DFT (PBEsol) gives an AlGaS<sub>3</sub>(001) slab [C2/m, monoclinic] (d<sub>slab</sub> = 20.3 Å) an ionization energy of 6.5 eV.
PBE+D3(BJ) gives selenium-site iodine (I<sub>Se</sub>) (site 3 of 6) in HfS<sub>2</sub>Se<sub>6</sub>Sn<sub>3</sub> [P3m1, trigonal] (1-in-18 replacement) a lattice constant a of 3.776 Å, a lattice constant c of 24.18 Å, a mean distance from the doped site to its 3 nearest neighbours of 3.001 Å and a change in volume per atom of 1.325 %.
DFT (PBEsol) predicts that an AlGa<sub>2</sub>In<sub>2</sub>Sb<sub>5</sub>(11-20) slab [R3m, rhombohedral] (d<sub>slab</sub> = 9.0 Å) has an ionization energy of 4.7 eV.
DFT (PBEsol) gives a GeO<sub>4</sub>Sn(001) slab [P2<sub>1</sub>/c, monoclinic] (d<sub>slab</sub> = 9.8 Å) a surface energy of 1.4 J/m².
Experiment gives ZrO2 (tetragonal, P42/nmc) a mean surface energy of 0.9 J/m² (powder, nanostructure, surface enthalpy, nanocrystalline, area from XRD crystallite size, oxide melt solution calorimetry). rigid-ion Morse (force field) predicts that the (100) surface of ZrO2 [P42/nmc] (8.9 Å film) (remark: doubtful) has a surface energy of 2.5 J/m².
DFT (PBE) predicts that GeN<sub>8</sub>Si<sub>2</sub>Sn<sub>3</sub> [Pm, monoclinic] has a volume of 14 Å³ per atom.
DFT-LDA predicts that a C16 NiZr<sub>2</sub>(101) slab [I4/mcm, tetragonal] (d<sub>slab</sub> = 8.0 Å) has a density of states within about 0.2 eV of the Fermi level of 1.258 states/eV per atom.
DFT (PBEsol) predicts that an AgIn(11-20) slab [P-6m2, hexagonal] (d<sub>slab</sub> = 6.4 Å) has a surface energy of 0.6 J/m².
DFT (PBEsol) predicts that Co<sub>3</sub>Ni<sub>2</sub>Y [Cmmm, orthorhombic] has a density of states within about 0.4 eV of the Fermi level of 1.315 states/eV per atom, a spin polarisation near the Fermi level of -66.36 % and a largest spin moment on one atom of 1.557 μB.
optB88-vdW predicts that a two-dimensional structure of Bi<sub>4</sub>BrCl<sub>3</sub>O<sub>4</sub> [Amm2, orthorhombic] (2 monolayers) (remark: doubtful) has an electron affinity of 5.4 eV.
DFT (PBE) gives a neutral nitrogen monovacancy (V<sub>N</sub>) (site 2 of 6) in Ga<sub>2</sub>InN<sub>3</sub> [P3m1, trigonal] (36-atom cell, chemical potentials of the pure elements) a formation energy of 3.1 eV.
When NbSi2 (P6222) is measured, the volume is 14.60 Å³/atom (diffraction). PET-OMat-S (machine-learned potential) predicts that C40 NbSi2 [P6222] has a volume of 15 Å³ per atom.
r2SCAN meta-GGA predicts that a two-dimensional structure of Ge<sub>3</sub>H (outermost H replaced by F) has an ionization energy of 7.2 eV.
DFT (PBE) gives a neutral strontium-on-titanium antisite (Sr<sub>Ti</sub>) in cubic perovskite strontium titanate (periodic cell with 35 atoms) a mean outward shift of the defect site's first shell of neighbours of 0.240 Å and a largest shift of a host atom of 0.464 Å.
DFT (PBE) predicts that a neutral Si vacancy (site 3 of 3) in Nb3WSi8 [Immm] (36-atom cell) has a density of states within about 0.4 eV of the Fermi level of 0.382 states/eV per atom.
DFT (PBE) predicts that Al<sub>4</sub>GaP<sub>5</sub> [Imm2, orthorhombic] has a calculated smallest direct gap of 1.666 eV.
vdW-DF2 predicts that platinum-site indium (In<sub>Pt</sub>) (6-fold site) in Pt<sub>2</sub>Se<sub>3</sub>Te<sub>3</sub>Zr [Cm, monoclinic] (25% In doping) has a density of states within about 0.4 eV of the Fermi level of 0.358 states/eV per atom.
MACE-MPA-0 (machine-learned potential) gives CdMgTe<sub>4</sub>Zn<sub>2</sub> [Cm, monoclinic] a shear modulus (Hill average) of 15.55 GPa, a Young's modulus (Hill average) of 41.25 GPa, a Poisson's ratio (Hill average) of 0.327, a longitudinal speed of sound in a polycrystal of 3.493 km/s, a transverse speed of sound in a polycrystal of 1.773 km/s and an elastic Debye temperature of 185.1 K.
HSE06 hybrid DFT predicts that AsBeLi [P4/nmm, tetragonal] has a calculated band gap of 1.7 eV.
DFT-LDA predicts that a sheet of Mo3S4Se2 [Cm] (1 layer) has a calculated smallest direct gap of 1.796 eV.
r2SCAN meta-GGA gives the (11-20) facet of alpha-alane (aluminum hydride) (d<sub>slab</sub> = 8.8 Å) an ionization energy of 6.9 eV.
r2SCAN meta-GGA gives a neutral silicon monovacancy (V<sub>Si</sub>) (site 3 of 3) in Ge<sub>7</sub>Si<sub>3</sub> [Cm, monoclinic] (supercell of 30 atoms, under germanium-rich conditions) (remark: doubtful: it includes the strain energy of another functional's geometry) a formation energy of 3.2 eV.
DFT (PBEsol) gives Al<sub>2</sub>GaInO<sub>6</sub> [R3, rhombohedral] a highest zone-centre vibration of the computed cell of 689.8 cm⁻¹ and an energy of mixing from GaAlO3 and InAlO3 in the R3c structure of 15.97 meV/atom.
DFT (PBE) gives an AlAs<sub>3</sub>Ga<sub>2</sub>(11-20) slab [P3m1, trigonal] (d<sub>slab</sub> = 6.1 Å) a calculated smallest direct gap of 0.649 eV.